According to MACE-MPA-0 (machine-learned potential), orthorhombic ZnSiP2 [Pna21] ([100] axis strained uniaxially by -1.5%) has an energy relative to the unstrained cell of 1.472 meV/atom and a uniaxial stress, positive in tension of -1.602 GPa.
According to HSE06, Mn4FePtPd4 [P4mm] (on the lattice of Mn4FePtNi4) has a magnetic moment of 2.2 μB per atom.
At the PBEsol level, antiperovskite Ba3SnO (pressure: 4 GPa) shows a calculated band gap of 0.0 eV.
At the r²SCAN level, trigonal ordered In0.25Al0.75As0.5P0.5 [P3m1] ([11-20] axis strained uniaxially by -1%) shows an electron effective mass of 0.38 electron masses.
At the rev-vdW-DF2 level, rhombohedral ordered Ge0.8Si0.2C [R3m] (pressure: 4 GPa) shows a volume of 12 Å³ per atom.
At the r²SCAN level, LaCrCl2F4 [I4/mmm] (spins alternating (101) planes) shows a density of 3.055 g/cm³ and a mean distance to the nearest neighbour of 2.067 Å.
At the r²SCAN level, Hf8Ru3Pt [P4/mmm] shows a volume of 19 Å³ per atom.
At the r2SCAN+rVV10 level, monoclinic Mo3TiSe4Te4 [Pm] shows a formation energy of -0.6 eV per atom.
According to TM, UFe2Si2 [I4/mmm] (+1.5% biaxial strain in the (001) plane) (remark: doubtful) has a volume of 14 Å³ per atom.
According to M06-HF, orthorhombic Bi2Se3 (+1.5% biaxial strain in (001), no Poisson relaxation) (remark: doubtful: the step to a band edge, which was taken from another method's bands, may not hold here) has a calculated band gap of 6.0 eV. In the lab, unstrained Bi2Se3 (rhombohedral, R-3m) shows a band gap of 0.3 eV (single crystal).
At the SevenNet-l3i5+D3(BJ) (machine-learned potential) level, triclinic C4H6N4O3S2 [P-1] shows a volume of 11 Å³ per atom. When it is measured, the volume is 10.81 Å³/atom (100 K, diffraction).
According to HSE06, trigonal Ga4NP2As [P3m1] (lattice fixed to that of Al4NP2As) has a calculated band gap of 0.0 eV.
According to r²SCAN, monoclinic Pt10NiPd [P2/m] has a spin polarisation near the Fermi level of -5.39 % and a largest spin moment on one atom of 1.162 μB.
At the mTASK level, monoclinic C5FeO5 [C2/c] (pressure: 8 GPa) shows an electron effective mass of 3.20 electron masses.
At the r2SCAN+rVV10 level, monoclinic GeAsS3 [C2/m] (lattice fixed to that of SiAsS3) shows an electron effective mass of 0.51 electron masses.
At the TM level, anti-La2O3-type Mg3N2 (biaxially strained by -3% in the (11-20) plane) shows an electron effective mass of 0.19 electron masses.
At the LDA level, monoclinic Sr3Zn2P4 [C2/m] shows a lowest optical phonon at the zone centre (negative if imaginary) of 96.50 cm⁻¹.
At the SevenNet-0 (machine-learned potential) level, cubic Mg2GeS4 [Fd-3m] shows a lowest optical phonon at the zone centre (negative if imaginary) of 101.5 cm⁻¹.
At the PBEsol+D3 level, monoclinic KLiMg3O4 [Cm] shows an electron effective mass of 0.38 electron masses.
According to LDA, rhombohedral Fe2Co2Sn [R-3m] has an orbital moment of the most magnetic element of 0.058 μB, a Poisson's ratio (Hill average) of 0.352, a longitudinal speed of sound in a polycrystal of 5.548 km/s, a transverse speed of sound in a polycrystal of 2.649 km/s and an elastic Debye temperature of 387.2 K.
At the rev-vdW-DF2 level, trigonal VPt3Se6Te2 [P3m1] (under uniaxial strain of +2% in the [11-20] direction, other dimensions fixed) shows a spin polarisation near the Fermi level of 46.34 %, a largest spin moment on one atom of 1.691 μB, an energy relative to the unstrained cell of 3.394 meV/atom and a uniaxial stress, positive in tension of 2.607 GPa.
At the HSE06 level, trigonal Lu2S2Te [P-3m1] shows a calculated smallest direct gap of 3.040 eV.
At the PBEsol level, cubic ErPdAs [F-43m] shows a formation energy of -1.0 eV per atom.
At the PET-OMat-S (machine-learned potential) level, monoclinic Sr2LuInTe4 [P2/m] (lattice fixed to that of Sr2LaInTe4) shows a bulk modulus of 26 GPa.
According to PET-OMat-S (machine-learned potential), rhombohedral Ti7Ni6 [R-3m] has a volume of 14 Å³ per atom.
At the PBEsol level, rhombohedral PdGaSn [R3m] shows a formation energy of -0.3 eV per atom.
At the r²SCAN level, tetragonal Hf2CoIr2NiAl2 [P-4m2] shows a magnetic moment of 0.1 μB per atom.
At the r²SCAN level, orthorhombic CdPbAs2 [Amm2] shows a density of states within about 0.4 eV of the Fermi level of 0.234 states/eV per atom.
According to PBEsol, tetragonal MnAg7 [I4/mmm] has a formation energy of 0.1 eV per atom.
According to r2SCAN+D3(BJ), orthorhombic Y3NbO7 [Cmcm] (biaxially strained by +2.4% in the (001) plane) has a calculated smallest direct gap of 3.514 eV.
According to optB88-vdW, monoclinic Hf5TaC6 [C2/m] has a density of states within about 0.4 eV of the Fermi level of 0.174 states/eV per atom.
According to r²SCAN, Co [Fm-3m] (-2% uniaxial strain along [001]) has a magnetic moment of 1.9 μB per atom. When unstrained Co (close-packed cubic, Fm-3m) is measured, the saturation moment per atom is 1.7 μB.